Simulation summary

the Cu-Sc compound CuSc (space group Cmcm) was studied in AM05, where its volume equals 16.9 Å³ per atom. In the lab, CuSc (Pm-3m) shows a volume of 17.26 Å³/atom (diffraction).

the gold nickel boride AuNiB (space group Pmn2₁) (with the lattice vectors of PdNiB) was studied in PBE, where its mean distance to the nearest neighbour equals 2.002 Å and its mean distance from the Au site to its 3 nearest neighbours equals 2.205 Å.

the Ca-Y compound CaY (space group Pm3̄m) was studied in MACE-MPA-0 (machine-learned potential), where its volume equals 36.4 Å³ per atom.

Within HSE06@PBE, a sheet of HfSn3Se6S2 is found to have a computed band gap of 0.94 eV.

Within r2SCAN+rVV10, PbLi₂GeS₄ (space group I4̄2m) is found to have a computed band gap of 2.62 eV. Experimentally, PbLi2GeS4 (I-42m) has a band gap of 2.41 eV (tetragonal).

Within PBE, Co2NiSi6 (space group P-3m1) is found to have a density of states within about 0.2 eV of the Fermi level of 0.234 states/eV per atom.

Within rev-vdW-DF2, Mo₃WSe₃Te₅ (space group P3m1) (+2.25% [11̄00]/[0001] shear strain) is found to have a hole mass (harmonic mean over directions) of 2.606 m_e, an energy relative to the unstrained cell of 0.694 meV/atom and a shear stress of 0.417 GPa.

PbSiGe₂ (space group P4̄m2) was studied in PET-MAD-S 1.6 (machine-learned potential), where its formation energy equals 0.19 eV per atom.

Within rev-vdW-DF2, HgPNI₂ (space group Amm2) (at a pressure of 2 GPa) is found to have a computed smallest direct gap of 0.954 eV.

potassium metatantalate (space group R3m) was studied in PBEsol, where its volume equals 12.7 Å³ per atom. When KTaO3 (Pm-3m) is measured, the volume is 12.69 Å³/atom (298 K, diffraction).

Within GW (G₀W₀@PBE), ScInN2 (space group P4/mmm) (-1% uniaxial strain along [001]) is found to have a computed smallest direct gap of 1.809 eV.

indium orthoniobate (space group P4̄m2) (at a pressure of 6 GPa) was studied in PBEsol, where its change in volume equals -3.152 %.

SnGeSi14 (space group P-42m) was studied in r2SCAN, where its computed smallest direct gap equals 0.497 eV.

Within PBEsol, the mercury aluminum telluride HgAl₂Te₄ (space group I4̄) (at a pressure of 2 GPa) is found to have a change in volume of -5.450 %.

Within TPSS, Sn3SiC4 (space group P-43m) is found to have a volume of 14.7 Å³ per atom.

Cs₂FBr (space group R3̄m) was studied in revPBE+D3(BJ), where its formation energy equals -2.31 eV per atom.

Within PBEsol, YInAlP3 (space group I4mm) is found to have a volume of 19.7 Å³ per atom.

ZrCl4 (space group P2/c) was studied in vdW-DF-cx (remark: doubtful), where its mean electron effective mass equals 3.06 electron masses.

GaIn₃Te₂Se₂ (space group P3m1) was studied in PET-OMAD-S+D3(BJ) (machine-learned potential), where its volume equals 28.9 Å³ per atom.

Within PET-OMat-S (machine-learned potential), SrK₄Se₂I₂ (space group P4/mmm) is found to have an elastic constant C44 of 3.17 GPa and a Poisson's ratio (Hill average) of 0.401.

2H-tungsten(IV) selenide was studied in PBEsol, where its mean electron effective mass equals 0.44 electron masses.

AlSbNP (space group P3m1) was studied in rev-vdW-DF2, where its lattice constant a equals 3.328 Å, its lattice constant c equals 8.121 Å, its density equals 4.130 g/cm³ and its mean distance to the nearest neighbour equals 2.221 Å.

Within PBE, the magnesium indium gallium oxide Mg₃InGaO₆ (space group R3m) is found to have a mean electron effective mass of 0.29 electron masses.

Within PBEsol, the indium gallium nitride InGaN₂ (space group R3̄m) (at a pressure of 16 GPa) is found to have a volume of 10.3 Å³ per atom.